## Al6CuIr in No. 187, at 7.5 GPa
revTPSS results
D(E) averaged from about 0.2 eV below to about 0.2 eV above E_F: 0.313 states/eV per atom

## AlSc2N3 in No. 164
WC results
theoretical band-gap energy: 0.21 eV

## PbIr in No. 221
LDA results
remark: doubtful: it includes the strain energy of another functional's geometry
formation enthalpy: 0.62 eV per atom

## Ru3NbTaTi in No. 38, -2.4% biaxial strain in the (010) plane
PET-OMAD-S (machine-learned potential) results
strain energy per atom: 19.27 meV per atom
average in-plane stress (tensile positive): -9.079 GPa

## Pd2GeBi in No. 8, +0.5% uniaxial strain along [100]
PBE results
d_max from Ge to its first coordination shell: 2.940 Å
mean lateral strain ε_lat: -0.196 %

## WSeTe, sheet, on the lattice of TiSeTe
PBE results
electron affinity χ: 4.30 eV

## Nb2CN in No. 156, +3.6% uniaxial strain along [1-100]
PBEsol results
mean lateral strain ε_lat: -1.518 %

## 8H-ZnS in No. 186, +4.5% uniaxial strain along [0001]
PBE results
lattice parameter along the a axis: 3.813 Å
unit cell dimension c: 26.29 Å
volumetric mass density: 3.911 g cm⁻³
average nearest-neighbour interatomic distance: 2.367 Å
smallest first-neighbour distance of sulfur: 2.366 Å
d_max from S to its first coordination shell: 2.421 Å
experimental value: unstrained ZnS (8H, P63mc): a = 3.82, c = 24.96 Å; unstrained ZnS (wurtzite, P63mc): density = 4.102 g/cm³

## Pb8AuPd in No. 21
PBE results
theoretical band-gap energy: 0.00 eV

## GaB3P2Sb2 in No. 160
SevenNet-l3i5 (machine-learned potential) results
formation enthalpy: 0.08 eV per atom

## ReSSe in No. 164
PBE+D3(BJ) results
volumetric mass density: 9.226 g cm⁻³
average nearest-neighbour interatomic distance: 2.433 Å
lattice parameter along the a axis: 3.140 Å
⟨d⟩ from the Re site to its 6 NNs: 2.470 Å

## La3ScO6 in R3
B3LYP results
theoretical band-gap energy: 5.42 eV

## Pb3S2Se in No. 164, +0.75% uniaxial strain along [0001]
PBE results
V/N: 28.0 Å³/atom

## ordered SrSn0.5Ge0.5F4 in No. 99, on the lattice of Ba2SnGeF8
r2SCAN+rVV10 results
theoretical band-gap energy: 4.33 eV

## Zn5MgO6 in No. 146, -3% biaxial strain in the (10-10) plane
MACE-MPA-0+D3(BJ) (machine-learned potential) results
strain energy per atom: 10.88 meV per atom
average in-plane stress (tensile positive): -4.469 GPa

## Sc3Mn2Si3 in Cmcm
PBE results
lattice parameter along the a axis: 3.907 Å
unit-cell parameter b: 10.41 Å
unit cell dimension c: 12.94 Å

## ordered Hf0.5Zr0.5O2 in No. 115, +1.5% biaxial strain in the (001) plane
PBEsol results
static k value: 151.7
experimental value: Hf0.5Zr0.5O2 (orthorhombic Pca2_1 (ferroelectric), Pca21): static permittivity = 32 (film, 10 nm, 300 K, capacitance-electric field measurement)

## ReVS4, 2D form, -2% biaxial strain in its plane
AM05 results
strain energy per atom: 11.90 meV per atom
average in-plane stress (tensile positive): -3.624 N/m

## ordered Mg0.5Zn0.5O in No. 156, -3% uniaxial strain along [0001]
WC results
theoretical minimum direct band gap: 1.754 eV
experimental value: Mg0.5Zn0.5O (alloy, P63mc): band gap = 4.5 eV (film)

## ordered WSnS3Te0.5Se0.5 in No. 156
PBE results
D(E) averaged from about 0.4 eV below to about 0.4 eV above E_F: 0.316 states/eV per atom

## NiPt2CoSi4 in No. 6, +1% biaxial strain in the (001) plane
PBE results
D(E) averaged from about 0.2 eV below to about 0.2 eV above E_F: 0.271 states/eV per atom
strain energy per atom: 2.499 meV per atom
average in-plane stress (tensile positive): 2.940 GPa

## ThSbTe in P4/nmm, +1.5% biaxial strain in the (001) plane
r2SCAN+rVV10 results
D(E) averaged from about 0.2 eV below to about 0.2 eV above E_F: 0.381 states/eV per atom

## ordered In0.5GaAl0.5O3 in No. 8, +1% biaxial strain in the (010) plane
PBE results
strain energy per atom: 1.854 meV per atom
average in-plane stress (tensile positive): 2.807 GPa

## B2 AuMn
r2SCAN results
D(E) averaged from about 0.4 eV below to about 0.4 eV above E_F: 0.431 states/eV per atom
largest atomic spin magnetic moment: 4.187 μB
experimental value: AuMn (phase not stated): ordered moment = 4.6 μB (for Mn, neutron diffraction)